DFT results

Co<sub>2</sub>BaN<sub>2</sub> in I4/mcm, #140
functional: hybrid DFT (HSE06)
computed band gap: 1.36 eV

NbAs (niobium arsenide) in Pnma, #62
functional: DFT (r2SCAN)
computed band gap: 0.00 eV
experiment: NbAs (I41md): band gap 0 eV (metallic, no gap)

Sc2TiCo2 in C2/c
functional: DFT (r2SCAN)
computed band gap: 0.00 eV

C<sub>6</sub>H<sub>18</sub>HgMnN<sub>4</sub>Sb<sub>2</sub>Se<sub>5</sub> in P-1, #2
functional: hybrid DFT (HSE06)
computed band gap: 2.15 eV

CeLiKO<sub>3</sub> in P2<sub>1</sub>/m, #11
functional: hybrid DFT (HSE06)
computed band gap: 4.24 eV

Fe4Co in I4/m
functional: DFT (r2SCAN)
computed band gap: 0.00 eV

hexagonal CoNiP in P-62m
functional: hybrid DFT (HSE06)
computed band gap: 0.00 eV

Mg2Ta2O7 in P-1
functional: GW (G0W0 from r2SCAN)
computed band gap: 6.41 eV

C<sub>7</sub>H<sub>7</sub>N<sub>13</sub>O<sub>7</sub> in P-1, #2
functional: hybrid DFT (HSE06)
computed band gap: 3.32 eV

MnCs<sub>2</sub>SiO<sub>4</sub> in Cmc2<sub>1</sub>, #36
functional: hybrid DFT (HSE06)
computed band gap: 4.03 eV

ReMnPb<sub>2</sub>O<sub>6</sub> in I4mm, #107
functional: hybrid DFT (HSE06)
computed band gap: 1.28 eV

GaFe<sub>2</sub> in P6<sub>3</sub>/mmc, #194
functional: DFT (r2SCAN)
computed band gap: 0.00 eV

Cs3Ac(AsO4)2 in P-3m1
functional: hybrid DFT (HSE06)
computed band gap: 5.63 eV

SrSe<sub>2</sub>F<sub>10</sub> in C2/c, #15
functional: hybrid DFT (HSE06)
computed band gap: 6.42 eV

InMgRbAs<sub>2</sub> in C2/m, #12
functional: hybrid DFT (HSE06)
computed band gap: 1.30 eV

Pd<sub>6</sub>La<sub>2</sub>Si in P-3m1, #164
functional: DFT (r2SCAN)
computed band gap: 0.00 eV

orthorhombic bismuth zinc oxyborate in Pba2
functional: hybrid DFT (HSE06)
computed band gap: 3.73 eV
experiment: Bi2ZnB2O7 (phase not stated): band gap 3.03 eV

ordered Sr<sub>0.5</sub>Ca<sub>0.5</sub>CO<sub>3</sub> in Pmc2<sub>1</sub>, #26
functional: GW (G0W0 from r2SCAN)
computed band gap: 8.31 eV

LaMg2GeSi in I4mm
functional: DFT (r2SCAN)
computed band gap: 0.00 eV

Zn<sub>2</sub>SrAs<sub>2</sub> in P-3m1, #164
functional: hybrid DFT (HSE06)
computed band gap: 1.15 eV

TiNaFr<sub>2</sub>F<sub>6</sub> in C2/m, #12
functional: r2SCAN+U
computed band gap: 1.94 eV

SnCrRh<sub>2</sub> in I4/mmm, #139
functional: hybrid DFT (HSE06)
computed band gap: 0.00 eV

ZnAg<sub>4</sub>Ca in Pmma, #51
functional: DFT (r2SCAN)
computed band gap: 0.00 eV

PuCdTlCl<sub>6</sub> in P-31c, #163
functional: hybrid DFT (HSE06)
computed band gap: 3.61 eV

Sr<sub>3</sub>TeS<sub>2</sub> in P-3m1, #164
functional: hybrid DFT (HSE06)
computed band gap: 2.33 eV

PdZnCuO<sub>4</sub> in Imma, #74
functional: r2SCAN+U
computed band gap: 0.82 eV

C<sub>8</sub>H<sub>8</sub>OS<sub>2</sub> in P2<sub>1</sub>, #4
functional: hybrid DFT (HSE06)
computed band gap: 4.50 eV

RuCo<sub>2</sub>Sr<sub>3</sub>O<sub>9</sub> in P1, #1
functional: r2SCAN+U
computed band gap: 0.00 eV

FeCoBrCl<sub>4</sub> in C2/m, #12
functional: hybrid DFT (HSE06)
computed band gap: 2.30 eV

MnNaCsSe<sub>3</sub> in P2<sub>1</sub>/m, #11
functional: hybrid DFT (HSE06)
computed band gap: 0.00 eV

Sn<sub>2</sub>Ca<sub>3</sub> in P4<sub>3</sub>2<sub>1</sub>2, #96
functional: hybrid DFT (HSE06)
computed band gap: 0.49 eV

C<sub>14</sub>H<sub>10</sub>CdO<sub>6</sub> in P2/c, #13
functional: hybrid DFT (HSE06)
computed band gap: 3.94 eV